DFT results

With MACE-MPA-0 (machine-learned potential), we obtain for Pd8Mo in I4/mmm, tetragonal (biaxial ε_∥ = +1.5%, (001) plane) a strain energy E_s of 3.457 meV per atom and an average in-plane stress (σ_xx + σ_yy)/2 (tensile > 0) of 2.297 GPa. Calculations on NiPt2Fe in P4/mmm, tetragonal (under +4.5% shear between [110] and [001]) with HSE (remark: doubtful: the cells may be in different spin or electronic states, so their differences needn't come from the stated change) yield a near-Fermi-level density of states (DOS, window half-width ≈ 0.2 eV) of 0.338 states/eV per atom, a spin polarization near the Fermi level of -36.99 % and a max. atomic spin moment m_s of 3.722 Bohr magnetons. Calculations on TaSrNO2 in Ima2, orthorhombic with DFT-LDA yield an electron band mass of 0.47 m_0. With r²SCAN, we obtain for Al4GaP5 in I-4m2, tetragonal a bulk modulus K of 90 GPa. Calculations on orthorhombic ZnGeN2 in Pna21 (+2% uniaxial strain along [001]) with r²SCAN yield a computed band gap of 2.10 eV. Experiment gives unstrained ZnGeN2 (Pna21) a band gap of 3.2 eV (powder, diffuse reflectance at room temperature). Calculations on Rb2NbBr2I4 in I4/mmm with r²SCAN yield a cell volume per atom of 39.6 Å3/atom. Calculations on Zr6RuCd2 in P-62m with SevenNet-l3i5 (machine-learned potential) yield a formation energy per atom of -0.19 eV per atom. Calculations on Tl2PbCaSe2Br2 in R3m, rhombohedral with rev-vdW-DF2 yield a computed band gap of 1.10 eV. With PBEsol+DMFT, we obtain for Ni2PtCo3 in I4_1/amd, tetragonal (biaxial ε_∥ = +1.2%, (001) plane) a largest screened d-shell local moment in the paramagnetic phase of 1.188 Bohr magnetons, a largest instantaneous d-shell moment m_inst of 1.739 Bohr magnetons and a quasiparticle mass enhancement 1/Z of 2.853. Calculations on MgPbF4 in Cmcm, orthorhombic (at the lattice parameters of BaMgF4) with HSE06+BSE yield a binding energy of the lowest zero-momentum exciton of 0.977 eV, an excitation energy of the lowest-lying bright excitonic state of 5.681 eV and a refractive index at 589 nm including excitonic effects of 1.802. With PBEsol+D3, we obtain for Rb2SBr4 in I4/mmm (+1.5% shear strain between [100] and [001]) a computed band gap of 1.65 eV. Calculations on PN2F5 in Immm, orthorhombic with HSE06+D3 (remark: doubtful: two programs disagree under rev-vdW-DF2) yield a cell volume per atom of 14.9 Å3/atom. Calculations on HgLi2SiS3Se in Cm, monoclinic with r²SCAN yield an electron band mass of 0.24 m_0. With MACE-MPA-0 (machine-learned potential), we obtain for BiGa2Sr2 in Cmmm, orthorhombic a Voigt–Reuss–Hill shear modulus of 16.87 GPa, a Young's modulus (Voigt–Reuss–Hill average) of 43.05 GPa, a Hill-averaged Poisson ratio of 0.276, a speed of sound (longitudinal, polycrystalline) of 3.071 km/s, a transverse elastic wave velocity in the polycrystal of 1.707 km/s and a θ_D from elastic constants of 182.1 K. Calculations on Si2C3 in R3m, rhombohedral (at 4 GPa) with DFT-LDA (remark: doubtful: the cell's symmetry or starting geometry may have kept it from a lower structure) yield a near-Fermi-level density of states (DOS, window half-width ≈ 0.2 eV) of 0.137 states/eV per atom. With r2SCAN+D3(BJ), we obtain for monoclinic benzene (C6H6) in P21/c (remark: doubtful: two programs disagree under rVV10) a cell volume per atom of 9.2 Å3/atom. Measurements on it find a volume of 8.31 Å³/atom (120 K, diffraction). Calculations on NbVFe6 in P-6m2 with r²SCAN (remark: doubtful: it relaxed to a cell whose proportions differ from the given one's by over 8%) yield a formation energy per atom of 0.14 eV per atom. Calculations on GeH3BCl5PSi in P21/m (at 1 GPa) with DD-PBE0 yield a computed band gap of 5.20 eV. With MACE-MPA-0 (machine-learned potential), we obtain for PdPtNi4Mn2 in Pmmm, orthorhombic (biaxial ε_∥ = +2.25%, (001) plane) a strain energy E_s of 9.063 meV per atom and an average in-plane stress (σ_xx + σ_yy)/2 (tensile > 0) of 4.823 GPa. With GGA-PBEsol, we obtain for RbMgCrF6 in P312 a formation energy per atom of -3.02 eV per atom. Calculations on SnTiZrS6 in P3m1, trigonal with HSE yield a computed minimum direct energy gap of 1.460 eV. With PET-MAD-S 1.6 (machine-learned potential), we obtain for LuLiH4 in I4_1/a, tetragonal a cell volume per atom of 9.9 Å3/atom. With DFT-LDA, we obtain for AlNi2Mg in P4/mmm, tetragonal a lowest optical phonon frequency at Γ (imaginary shown as negative) of 175.5 1/cm. With GGA-PBEsol, we obtain for RuTa in P4/mmm, tetragonal (at 4 GPa) a near-Fermi-level density of states (DOS, window half-width ≈ 0.2 eV) of 0.980 states/eV per atom and a mean carrier speed at the Fermi energy of 5.024 10⁵ m/s. Calculations on Au2Cr in Pnma, orthorhombic (at 12 GPa) with HSE yield a cell volume per atom of 15.8 Å3/atom. Calculations on Ga3Pd2RhY3 in P-62m, hexagonal with HSE yield a computed band gap of 0.00 eV. Calculations on C17H22B10 in P-1, triclinic (at 0.5 GPa) with rVV10 (remark: doubtful) yield a harmonic average of the effective mass of holes over crystal directions of 3.861 m_0. Calculations on Sn2AgNi3Sb in Cm, monoclinic (biaxial ε_∥ = +3%, (100) plane) with HSE yield a cell volume per atom of 17.6 Å3/atom. Calculations on PbZn7O8 in P3m1 with GGA-PBEsol yield a harmonic average of the effective mass of holes over crystal directions of 2.309 m_0. Calculations on Rh6NdGe4 in P-6m2, hexagonal with TPSS yield a near-Fermi-level density of states (DOS, window half-width ≈ 0.4 eV) of 0.423 states/eV per atom. With WC, we obtain for In2ZnGeO6 in R3, rhombohedral (remark: doubtful: it includes the strain energy of another functional's geometry) a formation energy per atom of -1.61 eV per atom. Calculations on CrCs2ClBr5 in I4mm, tetragonal (FM ordering) with r²SCAN yield a near-Fermi-level density of states (DOS, window half-width ≈ 0.4 eV) of 1.053 states/eV per atom, a spin polarization near the Fermi level of 40.78 % and a max. atomic spin moment m_s of 2.836 Bohr magnetons.